First-principles data

[LDA on r2SCAN geometries] Pt₃Ti (space group Pm3̄m), 1/6[112̄](111) slip, between atomic planes 2.26 Å apart (remark: not checked against measurements; the energy rises all the way to the end): unstable stacking-fault energy, relaxed only along the normal = 607 mJ/m²
[HSE06] sinoite (Si₂ON₂), Zn interstitial defect (remark: a lower state may be missing; this method missed its lab check on levels): 300 K emission peak width (FWHM) for capture of a VBM hole by the 0 charge state = 0.69 eV
[LDA on rescaled PBEsol geometries] NiAl (space group Pm3̄m), (430) facet, unreconstructed, vicinal to (110), second lowest-energy edge termination in PBEsol at midway chemical potentials, whose least coordinated atom is Ni with 8 neighbours, with 0.5 fewer Al atoms per period than the crystal and its terraces would have (remark: not checked against measurements): WF = 4.91 eV [measured: NiAl (CsCl structure (B2), Pm-3m): work function 4.81 eV ((110) face, photoemission low-energy cutoff)]
[HSE06-D3(BJ)//r2SCAN+rVV10] Ge(111), with one F on each top Ge atom, etch step (*Ge)3GeF + HF(g) → (*Ge)2GeF2 + *GeH (HF breaking the Ge-Ge back bond), 1.25 nm² cell (remark: r2SCAN+rVV10 missed its lab check on barriers): activation barrier relative to the adsorbed reactants = 2.05 eV, reverse activation energy = 1.08 eV, overall Ea (max. rise from any state to a later state) = 2.05 eV
[PBEsol] vanadium vacancy on the (0001)-oriented surface of C40-structured VSi₂ terminated by both Si and V atoms, ideal cut (remark: the same calculation in r2SCAN missed its lab check on pure metals' adatoms; a lower path may exist; uses lower magnetic states in which it wasn't relaxed; this ideal face wouldn't be stable in equilibrium; the path runs obliquely to this direction): activation energy for migration along the slower of two orthogonal surface axes = 2.62 eV, Em (faster of two perpendicular surface axes) = 2.62 eV
[B3LYP-D4/C-PCM] first transition state in the aqueous cleavage of the Zn-O bond of Zn(OH)(H2O)2-OIn(OH)2(H2O) (a cluster model of an oxide of In, Ga, Zn or Sn, such as IGZO or ITO) by H2O2 (keeping its O-O bond), 3 further explicit waters, etchant at 1 mol/L, a path on which the metal first binds the new group; at this point: Zn-O forms and 2 H transfers: Zn(central)–O(leaving) bond length = 1.981 Å, imag. freq. (abs. value) = 1032 cm^-1, interatomic distance r(Zn-O) for the developing bond = 2.293 Å, bond angle between the attacking and departing groups = 91 °
[harmonic transition-state theory on optB88-vdW//rev-vdW-DF2] the reaction CH* → C* + H* on Si-terminated HfSi(210) (axes b < c < a) (remark: the same calculation in rev-vdW-DF2 missed its lab check on barriers): log10 k_fwd (s⁻¹) at 200 °C = -4.2, log10 k_fwd (s⁻¹) at 300 °C = -1.2, log10 k_fwd (s⁻¹) at 400 °C = 0.9
[ωB97M-V//PBE0-D3(BJ)] gas-phase reaction SnH3(OMe) → SnH4 + HCHO (remark: not checked against measurements): single-step barrier height in enthalpy at 298 K = 227.3 kJ mol⁻¹, activation Gibbs energy ΔG‡ at 298 K and 1 bar for a single step = 230 kJ mol⁻¹, activation Gibbs energy ΔG‡ at 500 K and 1 bar for a single step = 231 kJ mol⁻¹, activation Gibbs energy ΔG‡ at 700 K and 1 bar for a single step = 233 kJ mol⁻¹
[r2SCAN] low-density a-InGaZnO₄ (ρ = 4.75 g/cm³), Ga atom (bonded to 4 O; 3.06 Å from the defect) at interstitial H (charge -1; as a hydroxyl; nearest metals Ga at 2.4 Å, In at 2.5 Å, In at 2.6 Å, In at 2.8 Å and Ga at 3.0 Å) (remark: not checked against measurements; a learned potential made the glass; it may ionize in a larger cell; metals trap two of the electrons, and in HSE06 such forms are almost never as stable as charge +1; without the cell's charged background, about 0.2 eV higher per unit of positive charge; with the core hole its sign may differ): initial-state Ga 1s core-level binding energy shift relative to the Ga average in the defect-free film = -0.10 eV, initial-state Ga 1s core-level binding energy shift relative to the same atom in the defect-free structure = -0.39 eV
[PBEsol] W vacancy in a stack of monoclinic HfO2(010) between W(110) electrodes with 5.6 more O per nm², in the electrode's outer plane at interface 1, at a site bonded to 1 O + 10 W, 9.4×10¹³ per cm² (remark: one site in one model; not checked against measurements): formation energy at the electrode's Fermi level (against bcc W) = 1.84 eV
[r2SCAN+rVV10] H-passivated Si(110) with a single H bonded to every outermost Si atom, reaction Si-H* + PH2(tBu) → Si-PH(tBu)* + H2 (PH2(tBu) = (tert-butyl)phosphine), 1.25 nm² cell (remark: this method missed its lab check on barriers): activation energy from the adsorbed state = 1.92 eV, transition-state level, with the zero of energy at the separated reactants = 1.63 eV
[PBEsol ΔSCF on r2SCAN+rVV10 geometries] bare Mo(110), N atom (in C8H24N4Ta; bonded to 2 C and Ta) of the adsorbed product of the step Ta(NMe2)5 → Ta(NMe2)4* + NMe2*, coverage 0.89 per nm² (remark: its lab check passed, but had no case like this; the product may have lower forms; the hole is probably overscreened in this small cell; a charge-transfer final state, so the main line may lie higher): N 1s core-level binding energy (CLBE, Fermi-level reference, aligned to one measured peak) = 398.74 eV
[r2SCAN-D4//ωB97X-D3(BJ)] product complex of the vapor-phase ligand redistribution RuOF₄ + Al(CH₃)₃ → RuO(CH₃)F₃ + Al(CH₃)₂F, singlet (remark: not checked against measurements): enthalpy at 298 K with respect to the infinitely separated reactants = -320.5 kJ mol⁻¹
[r2SCAN] monoclinic HfO2 (space group P21/c), F on O's site next to a vacancy of O, on the O site with 4 Hf neighbours at a mean 2.20 Å and the O site with 3 Hf neighbours at a mean 2.08 Å, net spin 1 μB at charge +2 and 0 μB at charge +1, in a metastable form at charge +2 (remark: the pair isn't bound at some charges; the host also self-traps holes; such barriers missed their lab check, and real ones can be far lower): classical activation energy for hole capture at charge +1, from the CC diagram = 0.88 eV, Marcus activation energy for hole capture by the defect in charge state +1 = 0.81 eV
[r2SCAN+rVV10] Mg-Si co-doped wurtzite Al₀.₇₅Sc₀.₂₅N with 2.08% Mg and 2.08% Si on the cation sites, stress-free, one quasi-random Al34Sc12SiMgN48 cell: vL along c at constant D = 9.39 km/s
[r2SCAN+rVV10] bare copper(111), inhibitor layer of pivalic acid (bound by tBuCOOH → C5H9O2* + ½ H2), 1.48 nm² cell (remark: this method missed its lab check on layers' densities and losses): reaction energy per newly adsorbed molecule as the surface density rises from 0 to 0.7 molecules/nm² = -0.93 eV, reaction energy per newly adsorbed molecule as the surface density rises from 0.7 to 1.3 molecules/nm² = -1.02 eV, reaction energy per newly adsorbed molecule as the surface density rises from 1.3 to 2 molecules/nm² = -1.09 eV, reaction energy per newly adsorbed molecule as the surface density rises from 2 to 2.7 molecules/nm² = -1.16 eV, reaction energy per newly adsorbed molecule as the surface density rises from 2.7 to 3.4 molecules/nm² = -0.79 eV, reaction energy per newly adsorbed molecule as the surface density rises from 3.4 to 4 molecules/nm² = 0.16 eV
[CCSD(T)//ωB97X-D3(BJ)] gas-phase ion-pair formation e⁻ + Zr(OEt) → Zr⁺ + OEt⁻ + e⁻ (remark: not checked against measurements; an atom's spin-orbit lowering may be too small): thermochemical threshold Eth(0 K) = 9.92 eV
[r2SCAN-D4//PBE0-D3(BJ)] gas-phase reaction PtF5 → PtF4 + F (remark: not checked against measurements; spin-orbit coupling is treated only roughly): ΔH_298K of reaction = 153.7 kJ mol⁻¹
[rev-vdW-DF2//r2SCAN+rVV10] rearranged form of bare β-Si3N4(0001), after replacing 2 N by 3 O at 2.7 places per nm², reaction 2 N(surface) + 3/2 O2(g) → 3 O(surface) + N2(g), 1.50 nm² cell (remark: not checked against measurements; a rebuilt layer, which a real surface needn't reach; its edge-sharing tetrahedra may be unusually reactive): mean reaction energy between zero coverage and this coverage = -10.72 eV
[ωB97M-V/SMD//B3LYP-D4] aqueous Si–Si bond cleavage in SiH₂(SiH₃)-SiH₃ (a cluster model of silicon) by H2O with the assistance of H₃PO₄, 3 further explicit waters, etchant at 1 mol/L, an alternative to the lowest path found, direct path with no adduct (remark: this method missed its lab check): activation free energy at 25 °C (largest rise from the reactants or any earlier minimum) = 154.7 kJ mol⁻¹
[r2SCAN+rVV10] Sc-substituted wurtzite AlN (33.3% cation-site substitution), (0001) film at -3% biaxial strain, one quasi-random Al32Sc16N48 cell, single domain (remark: not checked against measurements): piezoelectric coefficient e33 = 1.49 C/m2, piezoelectric coefficient e31 = -0.79 C/m2, piezoelectric coefficient e15 = -0.48 C/m2, piezoelectric stress constant e31,f of a clamped thin film = -1.50 C/m2
[r2SCAN] WSi₂ (space group I4/mmm), freestanding 1.65-nm-diameter nanowire oriented along the [100] direction, 51 atoms per repeat, as W17Si34, 300 K, current along the wire (remark: not checked against measurements; magnetic here, unlike the bulk, perhaps spuriously; functionals differ widely on its moments; the k-mesh may miscount a channel): ballistic conductance = 8.48 G₀, ballistic conductance per unit cross-sectional area = 0.308 ×10¹⁵ S/m², specific ballistic conductance (G/A) divided by its bulk value = 2.39, σ/σ_bulk in the constant relaxation time approximation with τ = τ_bulk = 0.837, majority-spin ballistic conductance fraction G_maj/(G_maj + G_min) = 44 %
[ωB97X-D3(BJ)] gas-phase ligand exchange between NbI₅ and BH₃ to form NbHI₄ and BH₂I: Nb-H distance (new bond, first product) = 1.69 Å, Mayer bond order (MBO) of the newly formed Nb–H bond in the first product = 0.92, Nb Hirshfeld charge (first product) = 0.45 e, r(B–I) for the bond formed in the second product = 2.10 Å, MBO of the newly formed B–I bond in product 2 = 1.36, Hirshfeld atomic charge of B in the second reaction product = 0.12 e
[r2SCAN] zinc-blende SiGe, Si self-interstitial, an ordered alloy, charge 0 (remark: such values missed their lab check; one k-point can split like atoms by about 0.3 eV): initial-state Ge 2p core-level binding energy shift relative to the pristine crystal for an atom 1.4 Å from the defect center = 0.11 eV, initial-state Ge 2p core-level binding energy shift relative to the pristine crystal for an atom 2.8 Å from the defect center = 0.37 eV, ΔEB(Ge 2p) relative to the perfect crystal (initial state, mean of 2 atoms 3.1 Å from the defect centre) = -0.15 eV, initial-state Ge 2p core-level binding energy shift relative to the pristine crystal for an atom 4.2 Å from the defect center = 0.05 eV, initial-state Ge 2p core-level binding energy shift relative to the pristine crystal for an atom 4.3 Å from the defect center = 0.02 eV, initial-state Ge 2p core-level binding energy shift relative to the pristine crystal for an atom 4.7 Å from the defect center = 0.05 eV
[transition-state theory on rev-vdW-DF2//r2SCAN+rVV10] bare Ru(0001), reaction Ru(EtCp)2 → C14H17Ru* + H* (by C-H scission; Ru(EtCp)2 = bis(ethylcyclopentadienyl)ruthenium) at a full inhibitor layer of pentanenitrile (bound by BuCN → C5H8N* + ½ H2; 2.5 per nm²), 1.57 nm² cell, gas at 10 Pa (remark: not checked against measurements; an unconfirmed saddle; with estimated vibrations): Arrhenius Ea of the reaction from the adsorbed state at 250 °C = 0.71 eV, log10 of the forward rate constant from the adsorbed state (s⁻¹) at 250 °C = 6.0, base-10 logarithm of the reverse rate coefficient in s⁻¹ at 250 °C = 10.3, base-10 logarithm of the reactive sticking coefficient, 250 °C = -5.9
[r2SCAN] Sn_Ga + H near the interface of amorphous HfO₂ on amorphous InGa₃Zn₂O₈, 6.3 Å into the amorphous InGa3Zn2O8 from interface 1 (remark: one site in one model; not checked against measurements): reaction energy of passivation with H₂ as the atomic reservoir, EF at midgap of amorphous InGa₃Zn₂O₈ (negative if exothermic) = -1.43 eV
[r2SCAN] amorphous InGaO_x (In/Ga = 3/1), O atom (bonded to 2 In and 1 Ga; 3.56 Å from the defect) at an O vacancy holding one H (charge +1; as H on metal; the missing O was bonded to 4 In; nearest metals In at 2.1 Å, In at 2.2 Å, In at 2.3 Å, In at 3.0 Å and Ga at 3.3 Å) (remark: not checked against measurements; a learned potential made the glass; without the cell's charged background, about 0.2 eV higher per unit of positive charge; with the core hole its sign may differ): initial-state O 1s core-level binding energy shift relative to the O average in the defect-free film = -0.07 eV, initial-state O 1s core-level binding energy shift relative to the same atom in the defect-free structure = 0.22 eV
[PBE0-D3(BJ)//ωB97X-D3(BJ)] the gas-phase dissociation CF3OCF3 → CF3OCF2 + F, parent molecule: bis(trifluoromethyl) ether (remark: not checked against measurements): D_0 = 5.22 eV
[PBE0-D3(BJ)//ωB97X-D3(BJ)] process e⁻ + Ru(O₂CH)₃ → Ru(O₂CH)₂ + O₂CH⁻ (dissociative attachment, gas phase) (remark: not checked against measurements): thermochemical threshold Eth(0 K) = -0.20 eV
[RPBE//rev-vdW-DF2] Pt₂Si (space group I4/mmm), (213) facet, outer planes as cut: Pt/Pt/Si/Pt at depths of 0.0/0.7/1.0/1.3 Å, axes: 4.0 × 4.0 × 6.0 Å (remark: not checked against measurements): surface formation energy (at mid-range chemical potentials) = 1.56 J m⁻²
[r2SCAN] Sc-substituted wurtzite GaN (41.7% cation-site substitution), (0001) film at +2% biaxial strain, one quasi-random Ga28Sc20N48 cell (remark: the same calculation in r2SCAN+rVV10 missed its lab check): εxx^∞ (x ⊥ c) = 5.91, optical dielectric constant along the c-axis = 6.09
[ωB97M-V//ωB97X-D3(BJ)] gaseous SbF2⁻, anion of: antimony difluoride: ground-state multiplicity = 1